{"compound": "TlInSe₂", "space_group": "R-3m", "method": "r2SCAN+rVV10", "net magnetic moment μ [Bohr magnetons per atom]": 0.00}
{"compound": "Cs₂As₃", "space_group": "Fmmm", "method": "DFT-r2SCAN", "net magnetic moment μ [Bohr magnetons per atom]": 0.00}
{"compound": "C₂ONCl", "space_group": "P-1", "method": "rev-vdW-DF2", "net magnetic moment μ [Bohr magnetons per atom]": 0.00}
{"compound": "V5SiB2", "space_group": "I4/mcm", "method": "DFT-r2SCAN", "ρ_calc [g/cc]": 5.71, "formation energy with respect to competing phases [meV/atom]": -41, "crystal binding energy relative to isolated atoms [eV/atom]": 5.81, "D(EF) [per eV per atom]": 0.42}
{"compound": "V2GaN", "space_group": "P63/mmc", "system": "(10-13) surface", "method": "DFT-r2SCAN", "γ_surf [J/m²]": 1.98}
{"compound": "bixbyite-type V₂O₃", "method": "DFT-HSE06", "calculated smallest valence-to-conduction band separation at the same k-point [eV]": 2.22, "ρ_calc [g/cc]": 4.83, "formation energy with respect to competing phases [meV/atom]": -74, "experiment": "V2O3 (R-3c): density = 4.87 g/cm³ (293 K); V2O3 (monoclinic, antiferromagnetic insulator, C2/c): band gap = 0.75 eV (single crystal, optical conductivity)"}
{"compound": "ZrTaN3", "space_group": "Pnma", "method": "DFT-r2SCAN", "G [GPa]": 127, "modulus of elasticity in tension [GPa]": 328}
{"compound": "Ba2Mn2O5", "space_group": "Imma", "method": "PBEsol+DMFT at 600 K", "magnetic-ion contribution to the states at the poorer edge of the DMFT gap (0 if there is no gap or a wide band sets it) [%]": 0.00, "average long-lived magnetic moment of the Mn atoms from DMFT [Bohr magnetons]": 3.86}
{"compound": "ZrCrAs", "space_group": "P-62m", "method": "DFT-r2SCAN", "highest magnetic moment on any atom [Bohr magnetons]": 2.81, "net magnetization [T]": 0.58, "absolute spin polarisation at the Fermi level [%]": 66, "FM stabilisation energy against the most favourable competing order [meV per magnetic atom]": 41}
{"compound": "zinc-blende GaP", "space_group": "F-43m", "method": "a learned potential, at 300 K with vibrations, on a structure that the potential relaxed and DFT didn't", "finite-temperature volume V at 300 K (MLIP, vibrations included) [Å³ per atom]": 20.32, "experiment": "volume = 20.24 Å³/atom (diffraction)"}
{"compound": "TiCoBi", "space_group": "F-43m", "method": "DFT-r2SCAN", "G [GPa]": 62, "modulus of elasticity in tension [GPa]": 162}
{"compound": "La₂In", "space_group": "P6₃/mmc", "system": "spin-unpolarized", "method": "DFT-r2SCAN", "ρ_calc [g/cc]": 6.62, "crystal binding energy relative to isolated atoms [eV/atom]": 3.90, "D(EF) [per eV per atom]": 1.299}
{"compound": "Zr2AlSi", "space_group": "Amm2", "method": "DFT-r2SCAN", "E_f [eV/atom]": -0.79}
{"compound": "(331)-oriented FePd₆Bi surface", "space_group": "Fm-3m", "method": "DFT-r2SCAN", "γ_surf [J/m²]": 1.41}
{"compound": "SrBiO₂Cl", "space_group": "Cmcm", "method": "DFT-r2SCAN", "E_f [eV/atom]": -2.23}
{"compound": "Th3P4-type La₃Te₄", "method": "DFT-r2SCAN", "ρ_calc [g/cc]": 6.72, "formation energy with respect to competing phases [meV/atom]": 16, "crystal binding energy relative to isolated atoms [eV/atom]": 4.84, "D(EF) [per eV per atom]": 0.93}
{"compound": "RbAlP", "space_group": "C2/m", "method": "DFT-HSE06", "calculated E_gap [eV]": 1.17}
{"compound": "MgFeGaO₄", "space_group": "P4₁22", "method": "r2SCAN+U", "volume [Å³ per atom]": 10.3}
{"compound": "(010)-oriented BeAl₂SiN₄ surface", "space_group": "Pc", "method": "DFT-r2SCAN", "ionization potential [eV]": 5.75}
{"compound": "CoSbS", "space_group": "P2₁3", "method": "r2SCAN+rVV10", "volume [Å³ per atom]": 16.3, "experiment": "CoSbS (Pmn21): volume = 17.15 Å³/atom (diffraction)"}
{"compound": "Cu₁₂SnVAs₂S₁₆", "space_group": "I-42m", "method": "DFT-r2SCAN", "volume [Å³ per atom]": 18.3}
{"compound": "YPd₄Au₃", "space_group": "Pmma", "method": "revTPSS", "ρ_calc [g/cc]": 13.79, "D(EF) [per eV per atom]": 0.32}
{"compound": "Zn5O2(AsO4)2", "space_group": "P-1", "method": "r2SCAN+U+rVV10", "volume [Å³ per atom]": 11.1}
{"compound": "1T-ZrSe₂", "method": "DFT-HSE06", "calculated smallest valence-to-conduction band separation at the same k-point [eV]": 1.80, "calculated fundamental gap including spin–orbit effects [eV]": 0.81, "experiment": "smallest direct gap = 1.61 eV, band gap = 1.1 eV (1T)"}